Simulation summary

compound & symmetry & system & theory & remark & computed bandgap [eV] & experiment \\
\hline
TiVSi2 & No. 71 & - & vdW-DF-cx & - & 0.00 & - \\
alpha-KHF2 & I4/mcm & -1.5% uniaxial strain along [100] & PBEsol & - & 6.81 & - \\
PbSiC2 & No. 156 & cell parameters taken from SnSiC2 & PBE & - & 0.25 & - \\
NiCu & No. 38 & - & LAK & - & 0.00 & - \\
YSc2InN4 & No. 139 & ε_[110] = -2.4%, uniaxial & HSE06 & - & 1.56 & - \\
Sc3GaAlN5 & No. 8 & - & LDA & - & 0.70 & - \\
BAlAs2 & No. 156 & - & HSE06 & doubtful: the step to a band edge, which was taken from another method's bands, may not hold here & 1.02 & - \\
gallium phosphate (GaPO4) & No. 82 & ε_[110] = +1.2%, uniaxial & HSE06@PBE & - & 6.79 & unstrained GaPO4 (P3121): band gap = 7.1 eV \\
NaInS2 & No. 166 & (0001) in-plane biaxial strain of +2.4%, no out-of-plane cell relaxation & PBE & - & 1.67 & unstrained NaInS2 (R-3m): band gap = 2.3 eV \\
Ge2BiSbS5 & R3m & - & PBE0 & doubtful: the step to a band edge, which was taken from another method's bands, may not hold here & 0.53 & - \\
Ge2SeTe & No. 11 & [010], [100] shear strain component = +2.4% & HSE06@PBE & - & 0.50 & - \\
Ba2SnTiO6 & No. 99 & [001], [100] shear strain component = +1.5% & HSE03 & - & 3.79 & - \\